Simulation summary

Task: estimate the N12 result for Sc2PN [R-3m].
Answer: volume 13.9 Å³/atom

Q: What does PET-OMat-S (machine-learned potential) give for GaZrSc2C [P4/mmm]?
A: The volume is 18.0 Å³/atom.

Task: estimate the MACE-MPA-0+D3(BJ) (machine-learned potential) result for BeSe [P-3m1].
Answer: volume 18.5 Å³/atom

Q: What does DFT-PBEsol give for Pt2AgIn [P4/mmm]?
A: The volume is 16.3 Å³/atom.

Task: estimate the N12 result for Os3Nb [Pm-3m].
Answer: volume 14.6 Å³/atom

Task: estimate the N12 result for Hg4CdSe2Te3 [I-4m2].
Answer: volume 32.9 Å³/atom

Task: estimate the PET-MAD-S 1.6 (machine-learned potential) result for CdMg3S3Se [Cm].
Answer: volume 24.2 Å³/atom

Task: estimate the r2SCAN+SOC result for InAl2RhMg2 [C2/m].
Answer: volume 18.1 Å³/atom

Q: What does mBEEF give for TaFeAuAl [F-43m] (remark: not the ground state)?
A: The volume is 15.0 Å³/atom.

Q: What does DFT-PBEsol give for In3WTi4 [P4/mmm]?
A: The volume is 17.9 Å³/atom.

Q: What does DFT-r2SCAN give for Sn4SSe2Te [Cmmm]?
A: The volume is 27.7 Å³/atom.

Task: estimate the r2SCAN+rVV10 result for Hf3Te5Se [R3].
Answer: volume 30.1 Å³/atom

Task: estimate the DFT-r2SCAN result for AlTaZrC [P63mc].
Answer: volume 15.6 Å³/atom

Task: estimate the optB88-vdW result for Sn3TiS3Se5 [P3m1] (ε_[1-100] = -0.8%, uniaxial).
Answer: volume 24.8 Å³/atom

Task: estimate the DFT-HSE06 result for Y3PSe2 [C2/m].
Answer: volume 23.3 Å³/atom

Q: What does MACE-MPA-0 (machine-learned potential) give for V2SrO6 [C2/m]?
A: The volume is 17.6 Å³/atom.
In the lab, V2SrO6 (Pnma) shows a volume of 12.49 Å³/atom (diffraction).

Q: What does PBEsol+D3 give for Al2NP [Pmn21] (at 12 GPa)?
A: The volume is 13.1 Å³/atom.

Task: estimate the SG4 result for AgSrO2 [Cmmm].
Answer: volume 15.0 Å³/atom

Q: What does DFT-r2SCAN give for InAgCaSe3 [Cm]?
A: The volume is 30.4 Å³/atom.

Task: estimate the DFT-r2SCAN result for TaZn [P4/mmm].
Answer: volume 15.8 Å³/atom

Task: estimate the PBEsol0 result for Rh3Cu2LiS6 [R-3].
Answer: volume 14.8 Å³/atom

Task: estimate the PET-MAD-S 1.6 (machine-learned potential) result for Al3As2Sb [P3m1].
Answer: volume 25.1 Å³/atom

Q: What does DFT-HSE06 give for K3SeH [Pm-3m]?
A: The volume is 27.6 Å³/atom.

Q: What does PET-OMat-S (machine-learned potential) give for NaLi2BiBr6 [R3]?
A: The volume is 29.1 Å³/atom.